First-principles data

Compound & Space group & Case & measured & Theory & Remark & Result \\
\hline
AlTa$_{4}$C$_{3}$ MAX phase & - & - & - & DFT-r2SCAN & - & density of states within about 0.4 eV of the Fermi level 0.294 states/eV per atom \\
CrFeCo2N4 & Cm & -1.5% biaxial strain in the (001) plane, other dimensions held & - & DFT (LDA) & - & density of states within about 0.2 eV of the Fermi level 0.697 states/eV per atom \\
ordered Si$_{0.5}$Ge$_{2.5}$N$_{4}$ & Pm & -1.5% strain applied along the [010] axis & - & HSE06@PBE & - & calculated band gap 4.06 eV \\
PtNiAl2 & Pmn21 & -3% biaxial strain in the (100) plane, other dimensions held & - & DFT-PBE & - & density of states within about 0.2 eV of the Fermi level 0.328 states/eV per atom; energy relative to the unstrained cell 25.37 meV/atom; mean in-plane stress, positive in tension -10.52 GPa \\
wurtzite CdS & P6$_{3}$mc & - & band gap 2.53 eV (298 K) & PBEsol+D3(BJ) & - & calculated band gap 1.05 eV \\
Ga$_{2}$Fe$_{6}$C & P4/mmm & biaxially strained by -2.4% in the (100) plane & - & PET-OMat-S (machine-learned potential) & - & volume 10.9 Å³/atom \\
WNb$_{3}$Si$_{8}$ & Immm & lattice parameters set to Mo$_{3}$WSi$_{8}$ values & - & DFT-PBE & - & mean distance to the nearest neighbour 2.610 Å; mean distance from the Nb site to its 10 nearest neighbours 2.632 Å \\
ordered In$_{0.5}$Al$_{0.5}$P$_{0.5}$As$_{0.5}$ & Pmm2 & -2% strain applied along the [100] axis & - & DFT-HSE06 & - & calculated smallest direct gap 1.707 eV \\
ZrTaWSi6 & P2 & -0.75% uniaxial strain along [010] & - & DFT-PBEsol & - & longest distance from W to its first shell of neighbours 2.830 Å; mean transverse strain 0.140 % \\
Mn$_{2}$OSe & P$\bar{4}$m2 & - & - & DFT-PBEsol & - & net moment 0.00 μB/atom \\
AgAuSe & Cmcm & - & - & SevenNet-0 (machine-learned potential) & - & lowest optical phonon at the zone centre (negative if imaginary) 30.32 cm⁻¹ \\
8H-SiC & - & -3% strain applied along the [0001] axis & unstrained SiC (8-layer polytype, P63mc): band gap 2.8 eV (optical) & r2SCAN+D3(BJ) & - & calculated band gap 1.90 eV \\
ScLuSi$_{2}$O$_{7}$ & C2 & - & - & DFT-PBEsol & - & hole mass (harmonic mean over directions) 2.946 m_e \\
ZrHf$_{5}$N$_{6}$ & P2/m & shear strain of +1.12% between the [010] and [001] directions & - & DFT-PBEsol & - & mean distance to the nearest neighbour 2.229 Å; shortest distance from Hf to its first shell of neighbours 2.209 Å; longest distance from Hf to its first shell of neighbours 2.266 Å \\
CdCl2-type NiCl$_{2}$ & - & biaxially strained by -4.5% in the (0001) plane & - & B3LYP & - & net moment 0.67 μB/atom \\
HAuO$_{2}$ & Pnnm & 10 GPa & - & DFT-PBE & - & volume 9.5 Å³/atom \\
NiPdNa$_{3}$O$_{4}$ & Cmcm & - & - & PBE+U & - & net moment 0.11 μB/atom \\
Bi$_{2}$In$_{2}$Ni$_{3}$ & C2/m & biaxially strained by +1.2% in the (010) plane & - & DFT-PBEsol & - & longest distance from Ni to its first shell of neighbours 2.890 Å; strain normal to the (010) plane -1.155 % \\
Cd$_{7}$S$_{5}$Se$_{2}$ & I$\bar{4}$m2 & shear strain of +3.38% between the [001] and [110] directions & - & DFT (LDA) & - & mean electron mass 0.07 m_e \\
SnAgAu$_{2}$ & P$\bar{6}$m2 & - & - & MS2 & - & density of states within about 0.2 eV of the Fermi level 0.497 states/eV per atom; mean Fermi velocity 8.147 10⁵ m/s \\
SnRuSr$_{2}$O$_{6}$ & P4/mmm & 4 GPa & - & DFT-PBE & not the ground state & lattice constant a 3.983 Å; lattice constant c 8.123 Å; density 6.326 g/cm³; mean distance to the nearest neighbour 2.154 Å; shortest distance from O to its first shell of neighbours 1.992 Å; longest distance from O to its first shell of neighbours 2.063 Å \\
AlSr$_{3}$As$_{3}$ & Cmce & -4.5% strain applied along the [100] axis & - & DFT-PBE & - & mean electron mass 0.47 m_e \\
KNaH2O2 & Pm & on the lattice of RbNaH2O2 & - & HSE06@PBE & - & calculated smallest direct gap 4.369 eV \\
SnSSe & P6$_{3}$mc & biaxially strained by +0.8% in the (0001) plane & - & PET-OMat-S+D3(BJ) (machine-learned potential) & - & energy relative to the unstrained cell 1.265 meV/atom; mean in-plane stress, positive in tension 1.012 GPa \\